First-principles data

## ordered Ta0.4Nb0.6C (Amm2)
PET-OMAD-S (machine-learned potential) results
remark: without LO-TO splitting
highest zone-center phonon: 555 cm⁻¹

## MgCl2 (P63/mmc)
PBEsol+D3(BJ) results
theoretical band gap: 3.58 eV
experiment: MgCl2 (R-3m): band gap 9.2 eV

## SnGeS2Se2, sheet
LDA results
electron affinity: 5.74 eV

## HfMoS4 (P-6m2), -0.5% biaxial strain in the (0001) plane
PBE+D3(BJ) results
remark: doubtful
density of states within about 0.2 eV of the Fermi level: 0.134 states/eV per atom

## ordered Rb0.5K0.5H2N (Pm), -1.5% uniaxial strain along [100]
r2SCAN results
electron effective mass: 0.43 electron masses

## monoclinic Li2MnO3, -1.6% uniaxial strain along [010]
PBE+U results
largest spin moment on one atom: 2.911 μB
experiment: unstrained Li2MnO3 (monoclinic layered honeycomb, C2/m): ordered moment 2.29 μB (single crystal, for Mn, 10 K, single-crystal neutron diffraction)

## h-BN, +3.6% uniaxial strain along [1-100], other dimensions held
HSE06@PBE results
theoretical smallest direct gap: 4.657 eV
experiment: BN (hexagonal (layered), P63/mmc): smallest direct gap 6.42 eV (film, 300 K, photocurrent excitation spectroscopy)

## PbS (P63/mmc), started as NiAs type
LDA results
volume: 25.2 Å³ per atom
experiment: PbS (Fm-3m): volume 25.86 Å³/atom (120 K, diffraction)

## Hf3Ge2 (P4/mbm), +1.2% uniaxial strain along [110]
r2SCAN results
mean transverse strain: -0.343 %

## Cs2AgGaF6 (Fm-3m)
PBEsol results
bulk modulus: 52 GPa

## RuRhCo2 (Cm), -2% biaxial strain in the (010) plane
PBE results
density of states within about 0.2 eV of the Fermi level: 1.271 states/eV per atom
mean Fermi velocity: 2.741 10⁵ m/s
spin polarisation near the Fermi level: 1.12 %
largest spin moment on one atom: 1.363 μB
energy relative to the unstrained cell: 13.16 meV/atom
mean in-plane stress, positive in tension: -8.479 GPa

## ordered Hf0.5Ti0.5O2 (P21/c), +2% uniaxial strain along [100]
PBEsol results
theoretical band gap: 2.20 eV
experiment: Hf0.5Ti0.5O2 (orthorhombic, Pbcn): optical gap 3.42 eV (nanostructure, nanocrystalline sputtered film, allowed indirect transition, optical transmission)

## 3R-CuInO2
SevenNet-l3i5 (machine-learned potential) results
lowest optical phonon at the zone centre (negative if imaginary): 120.0 cm⁻¹

## ordered PbZr0.5Hf0.5O3 (P4/mmm)
revPBE results
theoretical band gap: 2.55 eV

## ordered Hg0.25Zn0.75S0.5Se0.5 (Cm), +1.5% uniaxial strain along [100]
MACE-MPA-0 (machine-learned potential) results
energy relative to the unstrained cell: 1.235 meV/atom
uniaxial stress, positive in tension: 1.128 GPa

## wurtzite AlN (P63mc), +1% uniaxial strain along [11-20]
PBEsol results
electron effective mass: 0.30 electron masses

## MoSe2, nanosheet, +1% uniaxial strain in its plane, at right angles to a shortest lattice vector
Stillinger-Weber (force field) results
remark: without LO-TO splitting
highest zone-center phonon: 404 cm⁻¹

## ordered Sc0.5Al0.5N (R-3m), +3% uniaxial strain along [11-20], other dimensions held
r2SCAN results
lowest optical phonon at the zone centre (negative if imaginary): 196.2 cm⁻¹

## Ta3Se8 (R-3)
MACE-MPA-0 (machine-learned potential) results
volume: 24.8 Å³ per atom

## HfS2, nanosheet
r2SCAN results
theoretical band gap: 1.70 eV

## LaZn2 (P6/mmm), at 2 GPa
PBEsol results
lattice constant a: 4.580 Å
lattice constant c: 3.431 Å
density: 7.186 g/cm³
mean distance to the nearest neighbour: 2.813 Å
shortest distance from Zn to its first shell of neighbours: 2.644 Å
longest distance from Zn to its first shell of neighbours: 2.644 Å

## LuNbO4 (P-4m2), on the lattice of ScNbO4
PBEsol0 results
theoretical smallest direct gap: 4.240 eV

## Ba2BiTaO6 (Amm2), on the lattice of Pb2BiTaO6
PBEsol results
electron effective mass: 1.04 electron masses

## moissanite-6H (SiC), +2% biaxial strain in the (0001) plane
HSE06@PBE results
theoretical smallest direct gap: 4.165 eV
experiment: unstrained SiC (cubic, F-43m): smallest direct gap 6.0 eV (300 K)